First-principles data

formula & symmetry & system & theory & remark & ω$_{max}$(Γ) [cm-1] & measured \\
\hline
CsCuCl$_2$ & Cmcm, orthorhombic & - & GGA-PBEsol & without LO-TO splitting & 268 & - \\
Mg$_4$ZrTiO$_8$ & C2/m, monoclinic & - & MACE-MPA-0+D3(BJ) (machine-learned potential) & without LO-TO splitting & 675 & - \\
CdPbS2 & P-4m2 & - & BLYP & without LO-TO splitting & 238 & - \\
NbN & I41md & - & PET-OMAD-S (machine-learned potential) & without LO-TO splitting & 530 & - \\
ScBiFe2O6 & C2/m & - & MACE-MPA-0 (machine-learned potential) & without LO-TO splitting & 712 & - \\
ScZn$_2$Te$_3$F & P-6m2, hexagonal & - & PET-MAD-S 1.6 (machine-learned potential) & without LO-TO splitting & 282 & - \\
Pt2ZnSn & F-43m & at 8 GPa & rev-vdW-DF2 & without LO-TO splitting & 163 & - \\
Mg$_4$ZnO$_5$ & Immm, orthorhombic & - & DFT-LDA & without LO-TO splitting & 628 & - \\
barium aluminum tantalate & P4/mmm, tetragonal & - & MACE-MPA-0 (machine-learned potential) & without LO-TO splitting & 657 & - \\
Bi2SeTe2 & R-3m & - & PBE+D3(BJ) & without LO-TO splitting & 150 & highest zone-centre phonon 155 cm⁻¹ (at 10 K, by Raman scattering, on a single crystal) \\
zinc-blende cadmium telluride & F-43m, cubic & uniaxial [001] strain of +3.6% & Stillinger-Weber (force field) & without LO-TO splitting & 168 & unstrained CdTe (F-43m): highest zone-centre phonon 141 cm⁻¹ (Raman scattering) \\
Os$_4$CdB$_4$Pb & Cmmm, orthorhombic & - & PET-OMat-S (machine-learned potential) & without LO-TO splitting & 720 & - \\
rutile titanium dioxide & - & under biaxial strain of +0.75% in the (001) plane & GFN1-xTB (tight binding) & without LO-TO splitting & 653 & unstrained TiO2 (rutile, P42/mnm): highest zone-centre phonon 826 cm⁻¹ (single crystal, B2g mode) \\
Mg4GeSiO8 & P3m1 & - & MACE-MPA-0 (machine-learned potential) & without LO-TO splitting & 894 & - \\
Fe$_3$Co$_3$Ni$_4$ & P4mm, tetragonal & - & MACE-MPA-0 (machine-learned potential) & without LO-TO splitting & 254 & - \\
germanium selenide & - & nanosheet & GGA-PBEsol & without LO-TO splitting & 236 & - \\
Ge2Si & I-4m2 & -1% biaxial strain in the (110) plane & GFN1-xTB (tight binding) & without LO-TO splitting & 333 & - \\
GaAl$_5$N$_6$ & R32, rhombohedral & - & MACE-MPA-0+D3(BJ) (machine-learned potential) & without LO-TO splitting & 741 & - \\
zinc chloride & - & nanosheet, -1% equibiaxial in-plane strain & revPBE+D3(BJ) & without LO-TO splitting & 285 & - \\
K2PtBr4 & P4/mmm & - & r2SCAN meta-GGA & without LO-TO splitting & 226 & highest zone-centre phonon 232 cm⁻¹ (vibrational spectroscopy) \\
Zr$_4$CP$_4$ & I4/mmm, tetragonal & - & GGA-PBEsol & without LO-TO splitting & 407 & - \\
InGaSb$_2$ & P3m1, trigonal & - & DFT-LDA & without LO-TO splitting & 211 & - \\
rock-salt hafnium carbide & - & under biaxial strain of -0.8% in the (001) plane & GGA-PBE & without LO-TO splitting & 449 & - \\
rock-salt BaO & Fm-3m & at 2 GPa & GGA-PBEsol & without LO-TO splitting & 109 & BaO (Fm-3m) at ambient pressure: highest zone-centre phonon 146 cm⁻¹ (infrared TO mode) \\
Ta$_3$MoSe$_6$ & R3, rhombohedral & - & PET-OMAD-S (machine-learned potential) & without LO-TO splitting & 282 & - \\
alpha-CdSO4 & Pmn21 & - & PET-OMAD-S (machine-learned potential) & without LO-TO splitting & 1108 & - \\
K2Ca2Cl5Br & Cmmm & - & rev-vdW-DF2 & without LO-TO splitting & 287 & - \\
PbZnSe$_2$ & P3m1, trigonal & - & PET-MAD-S 1.6+D3(BJ) (machine-learned potential) & without LO-TO splitting & 210 & - \\
TiWAs$_2$ & Imm2, orthorhombic & under biaxial strain of +0.5% in the (010) plane & optB88-vdW & without LO-TO splitting & 311 & - \\
MgPbZn2Te4 & P-4m2 & - & GGA-PBE & without LO-TO splitting & 266 & - \\
NiMo & P2/m, monoclinic & - & SevenNet-l3i5 (machine-learned potential) & without LO-TO splitting & 267 & - \\
potassium cadmium trichloride & Pm-3m, cubic & - & PET-OMAD-S (machine-learned potential) & without LO-TO splitting & 255 & - \\